DFT results

We ran r²SCAN on AgGe2As3 [Cc, no. 9] and found that its density is 5.53 g/cm³, its energy above competing phases is 73 meV/atom, its cohesive energy is 3.19 eV/atom and its states at Fermi level is 0.05 per eV per atom.
We ran r2SCAN+rVV10 on Sr2Pd3Bi5 [Cmc21] and found that its density is 9.87 g/cm³, its energy above competing phases is 38 meV/atom and its cohesive energy is 3.54 eV/atom.
We ran r²SCAN on a (11-22)-oriented surface of titanium ruthenium phosphide TiRu6P4 [P-6m2, no. 187] and found that its work function is 4.5 eV.
When the iron oxide Fe9O10 [P-1, no. 2] is calculated with HSE06, on the structure from r2SCAN+U, the electronic permittivity in HSE06 is 5.72.
We ran r²SCAN on the Sc-Pd-In compound ScPd6In8 [R-3, no. 148] and found that its bulk modulus is 105 GPa.
When Y5AsS4 [Immm, no. 71] is calculated with r2SCAN, from the Fermi surface, the mean plasma frequency is 5.60 eV.
We ran HSE on the gadolinium telluride Gd2Te3 [Pnma, no. 62] and found that its theoretical least direct gap is 0.54 eV.
When the (100) surface of AgCr2Te4 [Fd-3m] is calculated with r²SCAN, the surface energy is 0.6 J/m².
When a (010)-oriented surface of lanthanum bismuth oxide LaBi5O9 [Cm, no. 8] is calculated with r2SCAN+rVV10 (remark: perhaps lowered by a distortion), the surface energy is 0.5 J/m².
We ran r²SCAN on AuCu3-type NpPd3 and found that its formation energy is -0.7 eV per atom.
We ran r²SCAN on CsCu3TiSe4 [P2] and found that its density is 4.61 g/cm³, its energy above competing phases is -24 meV/atom and its cohesive energy is 3.90 eV/atom.
When the copper zinc indium sulfide Cu2ZnIn2S5 [C2221, no. 20] (temperature: 300) is calculated with HSE, the lattice thermal conductivity along c at 300 K by the Boltzmann equation in HSE06 is 8.07 W/(m K).
When the scandium vanadium oxide ScV2O6 [Cm, no. 8] is calculated with r2SCAN+U, the shear modulus is 33 GPa and the Young's modulus is 80 GPa.
We ran GGA-PBEsol on L10 TiAl and found that its formation energy is -0.4 eV per atom. In the lab, it shows a formation enthalpy of -72.7 kJ/mol.
We ran r²SCAN on the Ac-Ir-Ga compound AcIr3Ga2 [P6/mmm, no. 191] and found that its volume is 18 Å³ per atom.
We ran HSE on AgZnGaTe3 [Cm] and found that its complexity factor of the electrons in HSE06 is 0.9, its electron mass in HSE06, in the lightest direction is 0.09 mₑ, its electron mass in HSE06, in the heaviest direction is 0.14 mₑ, its least vertical distance from the electrons' band to the next, near its edge, in HSE06 is 1.3 eV, its assured complexity factor of the electrons in HSE06 is 0.9 and its assured density-of-states mass of the electrons in HSE06 is 0.11 mₑ.
We ran r²SCAN on the barium indium oxide Ba4In2O [I41/amd, no. 141] and found that its bulk modulus is 32 GPa.
When a (10-1)-oriented surface of Li4CoTeO6 [C2, no. 5] is calculated with r²SCAN, the surface energy is 0.8 J/m².
When fergusonite LuTaO4 [C2/c, no. 15] is calculated with HSE, the formation energy is -3.3 eV per atom.
When a (001)-oriented surface of ZnIn2GeN4 [I-42m, no. 121] is calculated with r2SCAN+rVV10 (remark: may be polar), the surface energy is 2.5 J/m².
We ran r²SCAN on Zr2InN [P63/mmc] and found that its volume is 17 Å³ per atom.
We ran r2SCAN+rVV10 on the (010) surface of TlSn2Te3 [Immm] and found that its surface energy is 0.3 J/m².
When Be2SnGeP4 [I-4] is calculated with r2SCAN's bands fitted to HSE06's (with spin-orbit coupling), the band gap of the bands used, in HSE06 with spin-orbit coupling is 1.59 eV.
We ran r²SCAN on BiAlTeCl4 [I-4] and found that its density is 3.75 g/cm³, its energy above competing phases is -8 meV/atom and its cohesive energy is 3.23 eV/atom.
When YWB4 [Pbam] is calculated with r²SCAN, the shear modulus is 206 GPa and the Young's modulus is 475 GPa.
We ran r2SCAN's bands fitted to HSE06's (with spin-orbit coupling) on the copper zinc gallium telluride CuZn2GaTe4 [I-42m, no. 121] and found that its band gap of the bands used, in HSE06 with spin-orbit coupling is 1.47 eV.
When Ti6GeC4As [P-6m2, no. 187] is calculated with r²SCAN, the shear modulus is 122 GPa and the Young's modulus is 303 GPa.
We ran r²SCAN on the lanthanum niobium silicide LaNbSi3 [P63/mmc, no. 194] and found that its shear modulus is 80 GPa and its Young's modulus is 196 GPa.
When AgAlSeS [I212121] is calculated with HSE06+D3, the volume is 22 Å³ per atom.
When the magnesium zirconium oxide Mg2ZrO4 [P4122, no. 91] is calculated with r²SCAN, the volume is 12 Å³ per atom.
We ran r2SCAN+rVV10 on a (103)-oriented surface of potassium barium silver telluride KBaAg2Te4 [I4mm, no. 107] and found that its surface energy is 0.5 J/m².
We ran r²SCAN on the vanadium rhenium oxide VReO4 [Cmmm, no. 65] and found that its density is 8.01 g/cm³, its energy above competing phases is 66 meV/atom, its cohesive energy is 6.02 eV/atom and its states at Fermi level is 0.21 per eV per atom.